Simulation summary

DD-RSH-CAM run on MnTe (Cmc2_1) finished: net magnetic moment = 0.00 μB/atom
HSE06 run on Sr2Cr2OTe2F2 (I4/mmm), at p = 12 GPa finished: net magnetic moment = 0.89 μB/atom
AM05+SOC run on CeCuGe (P6_3/mmc), (0001)-plane biaxial strain: +1.6% finished: net magnetic moment = 0.28 μB/atom; vs experimental value: unstrained CeCuGe (P63/mmc): saturation moment per atom = 0.4 μB (powder, 4.2 K, magnetization to 35 T extrapolated to zero field)
HSE03 run on Co2NiAl (P4/mmm) finished: net magnetic moment = 0.86 μB/atom
PBEsol+SOC run on Ti2NiAg (P4/mmm), on the lattice of Sc2NiAg finished: net magnetic moment = 0.40 μB/atom
LDA run on MnGa (P213), on the lattice of MnSi finished: net magnetic moment = 0.99 μB/atom
mTASK run on Mn2As (P4/nmm), under uniaxial strain of +3% in the [100] direction, other dimensions fixed finished: net magnetic moment = 2.93 μB/atom
LDA run on RbFeF6 (R-3m) finished: net magnetic moment = 0.38 μB/atom
rev-vdW-DF2 run on VPd5 (Cmmm) finished: net magnetic moment = 0.13 μB/atom
MS-PBEl run on Fe2Ni3Ag (P4/mmm) finished: net magnetic moment = 1.25 μB/atom
r2SCAN run on Ti3Pd2Zn (P4mm) finished: net magnetic moment = 0.15 μB/atom
r2SCAN+SOC run on tetrataenite (NiFe) finished: net magnetic moment = 1.77 μB/atom; vs experimental value: Fe0.5Ni0.5 (alloy, Fm-3m): saturation moment per atom = 1.65 μB (magnetisation)
r2SCAN run on In2Sc5TiAg4 (I4/mmm) finished: net magnetic moment = 0.19 μB/atom
PBEsol+SOC run on Pr2CoCu3B4 (C222) finished: net magnetic moment = 0.42 μB/atom
LDA run on Mn2CoIn (F-43m), (111)-plane biaxial strain: -0.5% (remark: not the ground state) finished: net magnetic moment = 1.93 μB/atom; vs experimental value: unstrained Mn2CoIn (F-43m): saturation moment per atom = 0.475 μB (polycrystal, 5 K, SQUID)
r2SCAN+D4 run on AgCuF6 (R-3), -1.2% biaxial strain in the (11-20) plane finished: net magnetic moment = 0.00 μB/atom
r2SCAN+SOC run on HfFe5 (F-43m) finished: net magnetic moment = 1.96 μB/atom
r2SCAN+rVV10 run on AgCu2AlO4 (I-42m) finished: net magnetic moment = 0.25 μB/atom
HSE06+D3(BJ) run on VClBr3 (Pmn2_1), at p = 1 GPa finished: net magnetic moment = 0.20 μB/atom
PBEsol+SOC run on CeCuOSe (P4/nmm) finished: net magnetic moment = 0.23 μB/atom
r2SCAN run on TiMnTe4 (P-3m1), at p = 2 GPa finished: net magnetic moment = 0.51 μB/atom
HSE06 run on Sr2Cr3As2O2 (I-4m2), at 8 GPa finished: net magnetic moment = 0.33 μB/atom
PBEsol+U run on Cs2MoOBr5 (I4mm), (001)-plane biaxial strain: -3% finished: net magnetic moment = 0.11 μB/atom
r2SCAN+D3(BJ) run on VF2Cl2 (P2/c) finished: net magnetic moment = 0.20 μB/atom
r2SCAN run on hexagonal Mn3Ge, under biaxial strain of +2.4% in the (11-20) plane, other dimensions fixed finished: net magnetic moment = 2.73 μB/atom; vs experimental value: unstrained Mn3Ge (D0_22, I4/mmm): saturation moment per atom = 0.23 μB (298 K, composition Mn3.4Ge)
PBEsol run on MnCo2Pb3 (Cmmm) finished: net magnetic moment = 0.67 μB/atom
vdW-DF-C09 run on Fe2Pt2Al (C2/m) finished: net magnetic moment = 1.10 μB/atom
r2SCAN run on TiCoS2 (P-31m) finished: net magnetic moment = 0.75 μB/atom
PBEsol run on NdRuSi3 (I4mm) finished: net magnetic moment = 0.64 μB/atom
PBEsol run on GdAgO2 (R-3m) finished: net magnetic moment = 1.75 μB/atom
PBEsol+SOC run on NiCu (Pmmn) finished: net magnetic moment = 0.12 μB/atom
PBEsol+SOC run on Co2CuAl (Fmmm) finished: net magnetic moment = 0.52 μB/atom